Q: What does r2SCAN+rVV10 give for KCo2Sb2 (potassium cobalt antimonide) in I4/mmm, #139?
A: The calculated band gap is 0.00 eV.

Q: What does HSE06+D3 give for ScI3 (scandium iodide) in R-3, #148?
A: The calculated band gap is 2.87 eV.

Task: estimate the DD-r2SCANH with spin-orbit coupling result for Cd5(BO3)3F in Cm, #8.
Answer: calculated band gap 4.83 eV

Task: estimate the HSE result for TlSnF3 (thallium tin fluoride) in Cc, #9.
Answer: calculated band gap 3.90 eV

Q: What does HSE give for CdP2 in I4122?
A: The calculated band gap is 1.39 eV.
Experiment gives CdP2 (P43212) a band gap of 2.02 eV (single crystal, 293 K).

Q: What does HSE06+D3 give for LiGeAs in R3m, #160?
A: The calculated band gap is 0.00 eV.

Task: estimate the HSE result for BaTeO3 (barium tellurite) in R3m, #160.
Answer: calculated band gap 2.16 eV
As measured, BaTeO3 (P21/m) has a band gap of 3.7 eV (powder, diffuse reflectance).

Q: What does HSE give for ScGe2F7 in C2, #5?
A: The calculated band gap is 5.72 eV.

Q: What does HSE give for RbY2CuSe4 (rubidium yttrium copper selenide) in Cmcm, #63?
A: The calculated band gap is 1.70 eV.

Task: estimate the HSE result for K2Pb2Nb4O13 in Amm2.
Answer: calculated band gap 3.22 eV

Task: estimate the r2SCAN+rVV10 result for Th2N2Se in P-3m1, #164.
Answer: calculated band gap 1.63 eV

Task: estimate the r²SCAN result for ThPtSi (thorium platinum silicide) in P-6m2, #187.
Answer: calculated band gap 0.00 eV